DFT results

According to MACE-MPA-0 (machine-learned potential), Ga3B4P7 [I-4m2, #119] (at 1.5 gigapascals) (remark: without LO-TO splitting) has a highest optical phonon frequency at Γ of 518 cm-1. According to PET-OMat-S (machine-learned potential), PbCdSn2Se4 [C2/m] (remark: without LO-TO splitting) has a highest optical phonon frequency at Γ of 143 cm-1. At the DFT (PBEsol) level, Ti4Ag3Hg [I4/mmm, #139] (remark: without LO-TO splitting) shows a highest optical phonon frequency at Γ of 258 cm-1. At the r2SCAN meta-GGA level, BaAsF [Cmcm, #63] (remark: without LO-TO splitting) shows a highest optical phonon frequency at Γ of 243 cm-1. At the DFT (PBEsol) level, SnGe3O8 [C2/m] (remark: without LO-TO splitting) shows a highest optical phonon frequency at Γ of 792 cm-1. According to r2SCAN meta-GGA, Pd4AuSn [C2/m, #12] (+0.75% strain applied along the [001] axis) (remark: without LO-TO splitting) has a highest optical phonon frequency at Γ of 195 cm-1. At the HSE06 hybrid DFT level, LaIrGa5 [P4/mmm, #123] (using the LaCoGa5 cell parameters) (remark: without LO-TO splitting) shows a highest optical phonon frequency at Γ of 248 cm-1. At the PET-MAD-S 1.6 (machine-learned potential) level, HfRu2Sb2 [I4/mmm] (remark: without LO-TO splitting) shows a highest optical phonon frequency at Γ of 288 cm-1. At the r2SCAN+D3(BJ) level, Pt2Se3Te [P3m1, #156] (at 2 gigapascals) (remark: without LO-TO splitting) shows a highest optical phonon frequency at Γ of 223 cm-1. At the DFT (PBEsol) level, Au3Cd2 [I4/mmm, #139] (remark: doubtful: it relaxed to a cell whose proportions differ from the given one's by over 8%; without LO-TO splitting) shows a highest optical phonon frequency at Γ of 142 cm-1. At the SevenNet-0 (machine-learned potential) level, HgCd4Se2Te3 [R3m, #160] (remark: without LO-TO splitting) shows a highest optical phonon frequency at Γ of 165 cm-1. Experiment gives unstrained SnO2 (rutile (cassiterite), P42/mnm) a highest zone-centre phonon of 773 cm⁻¹ (Raman). According to AM05, rutile SnO2 (-0.8% strain applied along the [110] axis) (remark: without LO-TO splitting) has a highest optical phonon frequency at Γ of 737 cm-1. At the DFT (PBEsol) level, YNiC2 [Amm2, #38] (remark: without LO-TO splitting) shows a highest optical phonon frequency at Γ of 1358 cm-1. According to r2SCAN meta-GGA, Sc2YAlN4 [P3m1, #156] (using the Sc2InAlN4 cell parameters) (remark: without LO-TO splitting) has a highest optical phonon frequency at Γ of 772 cm-1. According to r2SCAN meta-GGA, Cd4Mg2Se3STe2 [C2, #5] (remark: without LO-TO splitting) has a highest optical phonon frequency at Γ of 309 cm-1. According to r2SCAN+D3(BJ), ZrNbSe2Te2 [P2/m, #10] (remark: without LO-TO splitting) has a highest optical phonon frequency at Γ of 263 cm-1. At the DFT (PBEsol) level, Li2HgBr4 [P-42m, #111] (remark: without LO-TO splitting) shows a highest optical phonon frequency at Γ of 335 cm-1. At the DFT (PBEsol) level, BaPdZn2 [R-3m, #166] (+1.2% equibiaxial strain in (0001)) (remark: without LO-TO splitting) shows a highest optical phonon frequency at Γ of 172 cm-1. According to DFT-LDA, BaCaAs2 [P-6m2, #187] (-1% strain applied along the [1-100] axis) (remark: without LO-TO splitting) has a highest optical phonon frequency at Γ of 229 cm-1. According to BLYP, Sc2AuIn [P4/mmm, #123] (remark: without LO-TO splitting) has a highest optical phonon frequency at Γ of 197 cm-1. According to MACE-MPA-0 (machine-learned potential), LiRuF6 [P312] (remark: without LO-TO splitting) has a highest optical phonon frequency at Γ of 619 cm-1. At the r2SCAN meta-GGA level, YIn2S3 [P-3m1, #164] (using the YSc2S3 cell parameters) (remark: without LO-TO splitting) shows a highest optical phonon frequency at Γ of 287 cm-1. At the DFT (PBEsol) level, MnAlSi [I4mm, #107] (remark: without LO-TO splitting) shows a highest optical phonon frequency at Γ of 500 cm-1. At the rVV10 level, AsN2F5 [Immm] (remark: without LO-TO splitting) shows a highest optical phonon frequency at Γ of 2322 cm-1.